First-principles data

compound & space group & case & experiment & method & remark & result \\
\hline
AuGa$_4$Sb & R$\bar{3}$m & - & - & PET-MAD-S 1.6 (machine-learned potential) & without LO-TO splitting & highest phonon wavenumber at q = 0 (without LO–TO splitting) 169 cm^-1 \\
Co$_2$Pt$_2$Ni$_3$ & Cm & - & - & HISS & - & near-Fermi-level density of states (DOS, window half-width ≈ 0.2 eV) 0.258 states/eV per atom; spin polarization around the Fermi energy -13.49 %; maximum site-projected spin moment 2.405 Bohr magnetons \\
1T-zirconium ditelluride & - & - & - & DFT-LDA & - & incompressibility 35 GPa \\
RuGe & Pnma & - & RuGe (B20 cubic, P213): band gap 0.15 eV (ceramic, electrical resistivity) & HSE06 hybrid DFT & - & theoretical band-gap energy 0.00 eV \\
RbIF & I4/mmm & in the CsIF lattice & - & EV93 & - & theoretical min. direct gap 2.030 eV \\
AgBiS$_2$ (silver bismuth sulfide) & P4mm & - & - & MACE-MPA-0 (machine-learned potential) & without LO-TO splitting & highest phonon wavenumber at q = 0 (without LO–TO splitting) 278 cm^-1 \\
Ca$_2$TeSe$_2$ & I4/mmm & in the Ba$_2$TeSe$_2$ lattice & - & PBE0 & - & energy at which optical absorption first reaches 10 per micrometre 3.413 eV; reflectance R at λ = 589 nm 20.24 %; real refractive index (589 nm) 2.635; absorption index k at 589 nm 0.000; real refractive index (193 nm) 1.657; absorption index k at 193 nm 1.507 \\
MgAg$_2$SiTe$_4$ & I$\bar{4}$2m & -1.5% [110] uniaxial strain & - & r2SCAN meta-GGA & - & mean atomic volume 31.1 Å³/atom \\
Hf$_4$FeCu$_3$ & Pmmm & - & - & mBEEF & - & theoretical band-gap energy 0.00 eV \\
TaCoGe2 & P4/nmm & on the lattice of HfCoGe2 & - & r2SCAN meta-GGA & - & mean nearest-neighbor separation 2.550 Å; average of the 12 shortest interatomic distances from the Ta site 2.862 Å \\
La$_4$TiAsTe$_2$ & P2/m & - & - & MACE-MPA-0 (machine-learned potential) & - & G$_{Hill}$ 20.82 GPa; Young's modulus (Voigt–Reuss–Hill average) 53.89 GPa; Poisson's ratio (Hill) 0.294; polycrystalline longitudinal elastic wave velocity v$_l$ 3.465 km s⁻¹; polycrystalline shear wave velocity 1.871 km s⁻¹; Debye temperature Θ$_D$ from the average sound velocity 194.7 K \\
Pd3Co2In2 & C2/m & - & - & PBEsol+SOC & - & near-Fermi-level density of states (DOS, window half-width ≈ 0.2 eV) 0.880 states/eV per atom; maximum site-projected spin moment 1.535 Bohr magnetons; magnitude of the largest atomic orbital magnetic moment 0.091 Bohr magnetons \\
C$_{15}$H$_{10}$O$_2$ & P$\bar{1}$ & at 4.5 GPa & - & r2SCAN+D3(BJ) & - & conduction-band effective mass 1.40 mₑ \\
GeBi$_2$Sb$_2$S$_7$ & P$\bar{3}$m1 & - & - & DFT-LDA & - & frequency of the lowest Γ-point optical mode (negative values denote imaginary frequencies) 10.44 cm^-1 \\
USn & P6$_3$/mmc & - & - & r2SCAN meta-GGA & doubtful: it relaxed to a cell whose proportions differ from the given one's by over 8% & magnetic moment 1.43 μB per atom \\
BeCu$_4$S$_5$ & R3m & - & - & r2SCAN meta-GGA & - & ΔH$_f$ -0.45 eV/atom \\
Cd3Hg2SeTe4 & R3m & - & - & r2SCAN meta-GGA & - & mean atomic volume 34.1 Å³/atom \\
Ti$_2$Co$_4$AgIr & P4/mmm & - & - & optB86b-vdW & - & near-Fermi-level density of states (DOS, window half-width ≈ 0.2 eV) 1.012 states/eV per atom \\
ZnHg$_4$S$_4$Se & P1 & - & - & HSE06 hybrid DFT & - & density 7.041 g cm⁻³; mean nearest-neighbor separation 2.472 Å; lattice parameter a 5.883 Å; cell parameter along the b axis 7.178 Å; unit cell dimension c 7.194 Å; average of the 4 shortest interatomic distances from the Hg site 2.586 Å \\
Cu$_2$HgGeOTe$_3$ & Cm & - & - & DFT (PBEsol) & - & average of the 3 shortest interatomic distances from the O site 1.952 Å \\
K$_2$BaMnV$_2$O$_8$ & P$\bar{3}$m1 & - & - & DFT (PBEsol) & - & magnetic moment 0.36 μB per atom \\
LaAgPb$_2$Al & I$\bar{4}$m2 & - & - & WC & - & near-Fermi-level density of states (DOS, window half-width ≈ 0.2 eV) 0.396 states/eV per atom \\
LiScHf2O6 & R3 & - & - & DFT (PBEsol) & - & conduction-band effective mass 1.63 mₑ \\
RuO$_4$ (ruthenium tetroxide) & C2/c & ε$_{biax}$ = -3% in the (100) plane & - & rev-vdW-DF2 & - & mean atomic volume 14.6 Å³/atom \\
Al$_2$Se$_3$S$_2$ & Cm & - & - & DFT (PBEsol) & - & ΔH$_f$ -0.63 eV/atom \\
Hf$_3$C$_2$Sb & P6$_3$/mmc & ε$_{biax}$ = +1.5% in the (0001) plane & - & SevenNet-l3i5 (machine-learned potential) & - & ΔE vs. the undeformed cell 6.142 meV per atom; ⟨σ$_∥$⟩ (tension positive) 4.011 GPa \\
GeHfO3 & Pm-3m & - & - & DFT (PBEsol) & - & mean atomic volume 13.5 Å³/atom \\
GeH3Cl & Cmc21 & +1% biaxial strain in the (001) plane & - & DFT-LDA & - & conduction-band effective mass 0.56 mₑ \\
CoPdZrSi$_2$ & F222 & - & - & r2SCAN meta-GGA & - & lattice parameter a 5.390 Å; cell parameter along the b axis 9.984 Å; unit cell dimension c 16.16 Å; density 7.164 g cm⁻³; mean nearest-neighbor separation 2.397 Å \\
SrAl2O4 & P21 & -1% biaxial strain in the (100) plane & unstrained SrAl2O4 (P21): optical gap 6.5 eV (onset of fundamental absorption in VUV spectra) & HSE06 hybrid DFT & - & theoretical band-gap energy 6.02 eV \\
Mg$_4$Hg$_2$STe$_5$ & P3m1 & at 2 GPa & - & HSE06 hybrid DFT & - & mean atomic volume 24.7 Å³/atom \\
CsCl-type lead selenide & - & - & - & DFT (PBEsol) & - & average Fermi velocity 5.049 10⁵ m/s \\